Computed values

Task: estimate the revPBE result for antifluorite Mg₂Pb.
Answer: formation energy per atom -0.05 eV per atom
In the lab, it shows a formation enthalpy of -52.72 kJ/mol.

Q: What does r2SCAN0 give for monoclinic BaGa₄Se₇ (Pc)?
A: The lattice parameter along the a axis is 7.664 Å, the b-axis length is 6.559 Å, the lattice parameter c is 14.833 Å and the lattice angle β is 120.90 degrees.
Experimentally, BaGa4Se7 (Pc) has a = 7.625, b = 6.511, c = 14.702 Å (X-ray diffraction, on the paper's own axes).

Task: estimate the hybrid DFT (HSE06) result for rock-salt LaSb (Fm-3m).
Answer: formation energy per atom -1.52 eV per atom
As measured, it has a formation enthalpy of -261.1 kJ/mol, or -1.353 eV/atom (300 K, direct-reaction isoperibol calorimetry).

Q: What does SCAN give for orthorhombic ClLiO₄ (Pnma)?
A: The V/N is 11.6 Å³/atom.
When it is measured, the volume is 11.91 Å³/atom (173 K, diffraction).

Task: estimate the r2SCAN+D3 result for cubic Cu₃N.
Answer: formation energy per atom 0.28 eV per atom
When Cu3N (Pm-3m) is measured, the formation enthalpy is 73 kJ/mol (298 K, thermochemical tables).

Task: estimate the B3LYP result for B1 CaSe.
Answer: TO phonon frequency at Γ 164 cm⁻¹
Experiment gives it a zone-centre TO phonon of 168 cm⁻¹.

Q: What does BEEF-vdW give for orthorhombic Cs₂Ge₃Te₈Zn (P2₁2₁2₁)?
A: The V/N is 40.9 Å³/atom.
Measurements on it find a volume of 35.86 Å³/atom (293 K, diffraction).

Task: estimate the HSEsol result for Nd3Ni13B2 (P6/mmm).
Answer: lattice parameter along the a axis 4.932 Å and lattice parameter c 10.897 Å
In experiments on it, a = 5.023 Å (298 K).

Task: estimate the optB86b-vdW result for ScAg2 (I4/mmm).
Answer: formation energy per atom -0.34 eV per atom

Q: What does r2SCAN+D4 give for alpha-B₆O?
A: The elastic modulus C33 is 488 GPa, the elastic modulus C44 is 189 GPa and the elastic modulus C66 is 246 GPa.

Task: estimate the LAK result for xenotime O₄PYb.
Answer: formation energy per atom -3.12 eV per atom
Experiment gives it a formation enthalpy of -1937 kJ/mol (powder, 298 K, oxide-melt drop solution calorimetry).

Task: estimate the PBE0 result for MnO₃Si clinopyroxene.
Answer: V/N 11.7 Å³/atom
In experiments on it, the volume is 11.39 Å³/atom (diffraction).

Task: estimate the BEEF-vdW result for epsilon-Cu3Sn (Cmcm).
Answer: V/N 15.0 Å³/atom
In the lab, it shows a volume of 14.29 Å³/atom (293 K, diffraction).

Q: What does MS2 give for C15 TaV2 (Fd-3m)?
A: The net magnetic moment μ is 0.00 Bohr magnetons per atom.

Q: What does B3LYP give for tetragonal B₂CLuNi₂ (I4/mmm)?
A: The V/N is 10.7 Å³/atom.

Q: What does vdW-DF3-opt2 give for orthorhombic InNaO₆Te₂ (Pbca)?
A: The calculated Eg is 2.95 eV.

Task: estimate the rev-vdW-DF2 result for InPS4 (I-4).
Answer: lattice parameter along the a axis 5.645 Å and lattice parameter c 9.114 Å
Measurements on it find a = 5.6 Å (tetragonal).

Q: What does PBE0 give for orthorhombic Ba₂GdInSe₅ (Cmc2₁) (on the r2SCAN+rVV10 structure)?
A: The calculated minimum vertical gap between the valence and conduction bands is 2.67 eV.
As measured, it has a band gap of 2.24 eV (diffuse reflectance).

Q: What does PBE+D3 give for double perovskite Ca₃O₆W?
A: The lattice parameter along the a axis is 5.526 Å, the b-axis length is 5.815 Å, the lattice parameter c is 9.700 Å and the lattice angle β is 124.47 degrees.
Experiment gives it a = 5.54, b = 5.79 Å (powder XRD, on the paper's own axes).

Q: What does rev-vdW-DF2 give for 2H-MoSe2 (P63/mmc)?
A: The aggregate shear modulus is 34.7 GPa, the polycrystalline elastic modulus E is 84.2 GPa, the Poisson's ratio (polycrystalline average) is 0.213, the elastic modulus C11 is 177 GPa, the elastic modulus C12 is 41.8 GPa and the elastic modulus C13 is 11.8 GPa.
Measurements on it find a C11 of 191 GPa (single crystal, micro-Brillouin light scattering) and a C12 of 49 GPa (single crystal, micro-Brillouin light scattering).

Q: What does optB88-vdW give for Zr2Co (I4/mcm)?
A: The formation energy per atom is -0.30 eV per atom.
In the lab, it shows a formation enthalpy of -79.3 kJ/mol (by direct synthesis calorimetry).

Task: estimate the PBE+D3 result for orthorhombic BCo (Pnma).
Answer: formation energy per atom -0.45 eV per atom

Task: estimate the r2SCAN+D4 result for rhombohedral BiI₃.
Answer: lattice parameter along the a axis 7.610 Å and lattice parameter c 21.130 Å
As measured, it has a = 7.516 Å (BiI3 type).

Task: estimate the SCAN result for A15 Cr₃Si (remark: in its own antiferromagnetic order).
Answer: net magnetic moment μ 0.00 Bohr magnetons per atom

Task: estimate the PBE+D3 result for pyrochlore O₇Sn₂Ta₂.
Answer: V/N 13.8 Å³/atom
Measurements on it find a volume of 13.08 Å³/atom (diffraction).

Q: What does r2SCANh give for fcc Rh?
A: The elastic modulus C33 is 473 GPa, the elastic modulus C44 is 208 GPa and the elastic modulus C66 is 208 GPa.
When Rh (Fm-3m) is measured, the C44 is 184 GPa (fcc, 300 K).

Task: estimate the r2SCAN+U with independent particles and G0W0's gap, at long wavelengths result for ilmenite-type CoO₃Ti (on the r2SCAN+U structure).
Answer: index of refraction (n) 2.44 and birefringence δ 0.156

Q: What does r2SCAN+D4 give for Ti2GeC MAX phase (P63/mmc)?
A: The lattice parameter along the a axis is 3.076 Å and the lattice parameter c is 12.883 Å.
In experiments on it, a = 3.079 Å (powder).

Task: estimate the AM05, Reuss's bound, as under hydrostatic pressure result for layered CoLiO₂.
Answer: incompressibility 147 GPa
Measurements on CoLiO2 (R-3m) find a bulk modulus of 149 GPa (powder, high-pressure X-ray diffraction).

Task: estimate the r2SCAN+rVV10 result for half-Heusler HfPdSn.
Answer: formation energy per atom -0.79 eV per atom

Task: estimate the DFT-PBEsol result for orthorhombic Cs₂Ge₃MgSe₈ (P2₁2₁2₁).
Answer: formation energy per atom -0.70 eV per atom

Q: What does OFR2 give for PbCl2-type ThS2 (Pnma)?
A: The formation energy per atom is -2.16 eV per atom.
Experimentally, it has a formation enthalpy of -626.3 kJ/mol (298 K).